Lattice constant a: calculated and measured

V3Pt (Pm-3m)
- calculated, GGA-PBEsol: 3.792 Å
- calculated, r²SCAN: 3.811 Å
- experiment: 3.918 Å (diffraction)

cubic NpPd3
- calculated, GGA-PBEsol: 4.076 Å
- experiment: 4.095 Å (AuCu3 type)
- experiment: 4.069 Å (diffraction)

brucite-type H2FeO2
- calculated, r²SCAN+rVV10: 3.232 Å
- calculated, rev-vdW-DF2: 3.167 Å
- calculated, rVV10: 3.24 Å
- experiment: 3.28 Å (C6 type (CdI2))

h-BN
- calculated, r²SCAN+rVV10: 2.501 Å
- calculated, rVV10: 2.516 Å
- calculated, rev-vdW-DF2: 2.512 Å
- experiment: 2.51 Å (hexagonal, 293 K)
- experiment: 2.504 Å (hexagonal (h-BN))

K3ScV2O8 (P-3m1)
- calculated, HSE06: 5.765 Å
- calculated, GGA-PBE: 5.83 Å
- calculated, r²SCAN: 5.755 Å
- experiment: 5.764 Å (293 K, diffraction)

bazirite (BaZrSi3O9)
- calculated, GGA-PBE: 6.847 Å
- experiment: 6.755 Å (bazirite, synthetic)

cubic Laves phase TiCo2
- calculated, r²SCAN: 6.578 Å
- calculated, GGA-PBE: 6.663 Å
- calculated, GGA-PBEsol: 6.546 Å
- experiment: 6.692 Å (MgCu2 type (C15))
- experiment: 6.69 Å (MgCu2 type (C15))
- experiment: 6.704 Å (cubic)
- experiment: 6.691 Å (TiCo2(c), cubic)

Heusler V3Al
- calculated, r²SCAN: 6.029 Å
- calculated, GGA-PBEsol: 5.988 Å
- experiment: 6.144 Å (D03 (pseudo-Heusler), synchrotron x-ray diffraction)

EuNi2Ge2 (I4/mmm)
- calculated, GGA-PBE: 4.135 Å
- experiment: 4.14 Å (CeGa2Al2 (BaAl4) type, X-ray diffraction)
- experiment: 4.144 Å (ThCr2Si2-type tetragonal, 300 K, quoted from earlier experiment)
- experiment: 4.133 Å (CeAl2Ga2 type)

EuBi2O4I (P4/mmm)
- calculated, GGA-PBEsol: 3.924 Å
- calculated, GGA-PBE: 3.981 Å
- experiment: 3.932 Å (diffraction)

UCo3 (R-3m)
- calculated, GGA-PBEsol: 4.712 Å
- calculated, r²SCAN: 4.73 Å
- experiment: 4.849 Å (PuNi3 type, X-ray diffraction)

BaGaGeH (P3m1)
- calculated, GGA-PBEsol: 4.309 Å
- calculated, GGA-PBE: 4.374 Å
- calculated, r²SCAN: 4.327 Å
- experiment: 4.334 Å (diffraction)